Li3VO4·8H2O (P1) was studied in hybrid DFT (HSE06), where its ε_inf equals 2.31, its refr. index equals 1.52, its optical anisotropy Δn equals 0.017, its sub-gap reflectivity R equals 0.043 and its optical polarizability equals 19.8 Å³ per formula unit.
TbCu(SO4)(OH)3 (Pnma) was studied in hybrid DFT (HSE06), where its ε_inf equals 2.80, its refr. index equals 1.67, its optical anisotropy Δn equals 0.045, its sub-gap reflectivity R equals 0.064 and its optical polarizability equals 12.3 Å³ per formula unit.
La3Ga5SnO14 (P321) was studied in hybrid DFT (HSE06), where its ε_inf equals 3.60, its refr. index equals 1.90, its optical anisotropy Δn equals 0.017, its sub-gap reflectivity R equals 0.096 and its optical polarizability equals 34.0 Å³ per formula unit.
Within hybrid DFT (HSE06), monoclinic Ba2VO(PO4)2 (C2/c, #15) is found to have an ε_inf of 2.81, a refr. index of 1.68, an optical anisotropy Δn of 0.037, a sub-gap reflectivity R of 0.064 and an optical polarizability of 19.2 Å³ per formula unit.
triclinic Zn2B2O5 (P-1, #2) was studied in hybrid DFT (HSE06), where its ε_inf equals 3.10, its refr. index equals 1.76, its optical anisotropy Δn equals 0.091, its sub-gap reflectivity R equals 0.076 and its optical polarizability equals 8.52 Å³ per formula unit.
cubic barium stannate (Pm-3m, #221) was studied in DFT (r2SCAN), where its ε_inf equals 4.35, its ionic dielectric constant equals 14.0, its refr. index equals 2.09, its optical anisotropy Δn equals 0.000, its sub-gap reflectivity R equals 0.124 and its optical polarizability equals 8.88 Å³ per formula unit. When it is measured, the electronic permittivity is 4.3 (cubic perovskite, single crystal, 300 K, spectroscopic ellipsometry) and the refractive index is 1.92 (cubic perovskite, single crystal, at 1800 nm).
Within r2SCAN+rVV10 and HSE06, C12H8CoN10 (C2/m) (remark: has imaginary modes) is found to have an ε_inf of 2.83, a refr. index of 1.68, an optical anisotropy Δn of 0.095, a sub-gap reflectivity R of 0.065, an optical polarizability of 31.9 Å³ per formula unit and an ω_LO,max of 3244 cm⁻¹.
monoclinic Na3Fe5O9 (C2/c, #15) was studied in hybrid DFT (HSE06), where its ε_inf equals 3.92, its refr. index equals 1.98, its optical anisotropy Δn equals 0.156, its sub-gap reflectivity R equals 0.108 and its optical polarizability equals 25.3 Å³ per formula unit.
orthorhombic Ba2GeS4 (Pnma, #62) was studied in hybrid DFT (HSE06), where its ε_inf equals 4.78, its refr. index equals 2.19, its optical anisotropy Δn equals 0.097, its sub-gap reflectivity R equals 0.139 and its optical polarizability equals 25.0 Å³ per formula unit.
orthorhombic MnSbS2Cl (Pnma, #62) was studied in r2SCAN+rVV10 and PBEsol+U, where its ε_inf equals 8.21, its ionic dielectric constant equals 19.0, its refr. index equals 2.86, its optical anisotropy Δn equals 0.512, its sub-gap reflectivity R equals 0.233 and its optical polarizability equals 18.3 Å³ per formula unit.
cubic CoGaCr4S8 (F-43m, #216) was studied in r2SCAN and PBEsol+U, where its ε_inf equals 12.6, its ionic dielectric constant equals 2.66, its refr. index equals 3.55, its optical anisotropy Δn equals 0.000, its sub-gap reflectivity R equals 0.314 and its optical polarizability equals 46.6 Å³ per formula unit.
Within hybrid DFT (HSE06), chalcopyrite lithium aluminum telluride is found to have an ε_inf of 5.55, a refr. index of 2.36, an optical anisotropy Δn of 0.050, a sub-gap reflectivity R of 0.163 and an optical polarizability of 17.1 Å³ per formula unit.
hexagonal Ba3Sr3As4P2 (P-62m, #189) was studied in hybrid DFT (HSE06), where its ε_inf equals 6.83, its refr. index equals 2.61, its optical anisotropy Δn equals 0.464, its sub-gap reflectivity R equals 0.199 and its optical polarizability equals 61.1 Å³ per formula unit.
Within r2SCAN and HSE06, monoclinic Ba2Ag(BO3)2 (C2/m, #12) is found to have an ε_inf of 4.15, an ionic dielectric constant of 6.07, a refr. index of 2.04, an optical anisotropy Δn of 0.646, a sub-gap reflectivity R of 0.117 and an optical polarizability of 19.3 Å³ per formula unit.
Within DFT (r2SCAN), monoclinic lithium indium tungstate (C2/c, #15) is found to have an ε_inf of 4.36, an ionic dielectric constant of 10.4, a refr. index of 2.09, an optical anisotropy Δn of 0.153, a sub-gap reflectivity R of 0.124 and an optical polarizability of 17.5 Å³ per formula unit.
Within hybrid DFT (HSE06), HgZnS2 (Pna21) is found to have an ε_inf of 6.20, a refr. index of 2.49, an optical anisotropy Δn of 0.051, a sub-gap reflectivity R of 0.182 and an optical polarizability of 13.6 Å³ per formula unit.